Compound & Symmetry & Case & Method & Remark & Result & observed \\
\hline
Ga-doped polar orthorhombic Hf0.75Zr0.25O2 (Pca2₁) with Ga on 6.25% of cation sites and charge-compensating vacancies on 1.56% of O sites & - & stress-free, one quasi-random Hf23Zr7Ga2O63 cell & LDA & not checked against measurements & lattice parameter a 5.181 Å; b lattice parameter 4.975 Å; lattice parameter c 5.004 Å & - \\
wurtzite AlN doped with La (8.33% of all cation sites), with the dopants restricted to alternating c-planes & - & stress-free, Al44La4N48 cell & LDA & not checked against measurements & lattice parameter a 3.156 Å; lattice parameter c 5.057 Å & - \\
rock salt ZnO with Ca on 50% of the cation sites & - & stress-free, one quasi-random Zn24Ca24O48 cell & PBEsol & not checked against measurements & lattice parameter a 4.545 Å & - \\
TiO2 in the anatase structure with Ti-site substitution of 1 Sn per 8 f.u. & - & (001) film at +2% biaxial strain, space group P2, the ideal anatase cell's axes a ≤ b & PBEsol & not checked against measurements & lattice parameter a 3.863 Å; b-axis lattice constant 3.863 Å; c 9.491 Å; volume per formula unit 35.40 Å^3; largest deviation of α, β or γ from 90° 0.1 ° & - \\
Gd-doped polar orthorhombic Hf0.5Zr0.5O2 (Pca2₁) with Gd on 6.25% of cation sites and charge-compensating vacancies on 1.56% of O sites & - & (111) film at +3% biaxial strain, one quasi-random Hf15Zr15Gd2O63 cell & r²SCAN & not checked against measurements & lattice parameter a 5.348 Å; b lattice parameter 5.144 Å; lattice parameter c 5.151 Å & - \\
CsRu2As2 & No. 139 & - & r²SCAN & - & lattice parameter a 4.076 Å; c 14.694 Å & - \\
anatase TiO2 with 1 Zr for Ti in 8 formula units & - & (001) film at -2% biaxial strain, space group P2, the ideal anatase cell's axes a ≤ b & LDA & not checked against measurements; its symmetry isn't settled & lattice parameter a 3.693 Å; b-axis lattice constant 3.693 Å; c 9.941 Å; volume per formula unit 33.89 Å^3; largest deviation of α, β or γ from 90° 0.7 ° & - \\
wurtzite ZnO with 8.33% of the anions replaced by Se & - & stress-free, Zn48O44Se4 cell & PBEsol & not checked against measurements & lattice parameter a 3.287 Å; lattice parameter c 5.308 Å & - \\
anatase TiO2 co-doped with 1 Ga and 1 Ta on Ti sites per 16 formula units & - & lowest arrangement found, stress-free, space group Pmm2, the ideal anatase cell's axes a ≤ b & r2SCAN+rVV10 & not checked against measurements & lattice parameter a 3.778 Å; b-axis lattice constant 3.780 Å; c 9.591 Å; volume per formula unit 34.24 Å^3 & - \\
LuAu2 & No. 139 & - & r²SCAN & - & lattice parameter a 3.650 Å; c 8.907 Å & a = 3.623, c = 8.875 Å (MoSi2 type) \\
LaAg3Al2 & No. 191 & - & r²SCAN & - & lattice parameter a 5.748 Å; c 4.248 Å & a = 5.565, c = 4.521 Å (diffraction) \\
cubic rocksalt (B1) Ga0.75Sc0.25N with 4.17% yttrium substitution on the cation sublattice & - & stress-free, one quasi-random Ga34Sc12Y2N48 cell & PBEsol & not checked against measurements & lattice parameter a 4.325 Å & - \\
zinc blende Al0.75Sc0.25N with Si on 6.25% of the cation sites and compensating vacancies on 2.08% of the cation sites & - & stress-free, one quasi-random Al32Sc12Si3N48 cell & r2SCAN+rVV10 & not checked against measurements & lattice parameter a 4.481 Å & - \\
zb-Al0.75Sc0.25N:Hf with Hf on 18.8% of cation sites and compensating cation vacancies on 6.25% & - & stress-free, one quasi-random Al24Sc12Hf9N48 cell & r²SCAN & not checked against measurements & lattice parameter a 4.610 Å & - \\
superlattice of alternating (111) layers of rock-salt MgO and CaO & - & 1 and 1 cation planes in turn, stress-free, space group R-3m, pseudocubic axes a ≤ b ≤ c & PBEsol & not checked against measurements & lattice parameter a 4.499 Å; b-axis lattice constant 4.499 Å; c 4.499 Å; volume per formula unit 22.76 Å^3 & - \\
Al-doped polar orthorhombic HfO2 (Pca2₁) with Al on 12.5% of cation sites and charge-compensating vacancies on 3.12% of O sites & - & stress-free, one quasi-random Hf28Al4O62 cell & LDA & not checked against measurements; a more distorted form of the stress-free polar phase is lower & lattice parameter a 5.182 Å; b lattice parameter 4.937 Å; lattice parameter c 4.980 Å & - \\